Computed values

1. Rb2Pt3Te4 [Fmmm]: r²SCAN heat of formation -0.71 eV atom⁻¹
2. CsVN$_2$ [Fd$\bar{3}$m]: r²SCAN heat of formation -0.97 eV atom⁻¹
3. Rb$_2$NbF$_6$ [P$\bar{3}$m1]: r²SCAN heat of formation -3.27 eV atom⁻¹
4. sodium tetrahydroxocuprate(II) [P2$_1$/c]: r²SCAN heat of formation -1.21 eV atom⁻¹
5. In$_2$SiCl$_6$ [Fm$\bar{3}$m]: r2SCAN+rVV10 heat of formation -1.21 eV atom⁻¹
6. Ti$_4$VAlTe$_2$ [I4/mcm]: r²SCAN heat of formation -0.49 eV atom⁻¹
7. AgCoF$_5$ [P2/m]: r2SCAN+U heat of formation -1.77 eV atom⁻¹
8. YZn$_3$P$_3$ [R3m]: r2SCAN+rVV10 heat of formation -0.74 eV atom⁻¹
9. lead metasilicate [R$\bar{3}$]: r²SCAN heat of formation -2.35 eV atom⁻¹; vs experimental value: PbSiO3 (alamosite, P2/c): formation enthalpy -273.83 kcal/mol
10. YHfSbO$_6$ [P312]: r²SCAN heat of formation -2.95 eV atom⁻¹
11. LiCa2AlGe2 [Pmc21]: r²SCAN heat of formation -0.66 eV atom⁻¹
12. barium sulfate [Cmcm]: GGA-PBE heat of formation -2.22 eV atom⁻¹; vs experimental value: BaSO4 (barite, Pnma): formation enthalpy -1465 kJ/mol (298 K)
13. Th2Te2BrCl3 [Cm]: r2SCAN+rVV10 heat of formation -2.00 eV atom⁻¹
14. NaBa4Bi3O11 [I4mm]: r²SCAN heat of formation -2.04 eV atom⁻¹
15. VPt$_3$ [P6$_3$/mmc], treated as non-magnetic: GGA-PBE heat of formation -0.44 eV atom⁻¹; vs experimental value: VPt3 (I4/mmm): formation enthalpy -110 kJ/mol (direct synthesis calorimetry at 1473 K)
16. NaTlCr$_2$O$_4$ [C2/m]: GGA-PBE heat of formation -1.54 eV atom⁻¹
17. Cs$_2$InIO$_6$ [Fm$\bar{3}$m]: r2SCAN+rVV10 heat of formation -1.13 eV atom⁻¹
18. LiCu$_2$PS$_4$ [I$\bar{4}$], treated as non-magnetic: r²SCAN heat of formation -0.59 eV atom⁻¹
19. ordered Hf$_{0.5}$Ti$_{1.5}$As [Pmn2$_1$]: r²SCAN heat of formation -0.96 eV atom⁻¹
20. LuHfS$_2$ [P6$_3$/mmc]: GGA-PBE heat of formation -1.57 eV atom⁻¹
21. CsCuHfS3 [Cmcm]: r²SCAN heat of formation -1.50 eV atom⁻¹
22. Sr$_3$CoO$_5$ [P$\bar{3}$]: r2SCAN+U heat of formation -2.44 eV atom⁻¹
23. TlVBr$_3$ [P6$_3$/mmc]: r2SCAN+U+rVV10 heat of formation -1.10 eV atom⁻¹
24. BaSrS2 [R-3m]: HSEsol heat of formation -2.35 eV atom⁻¹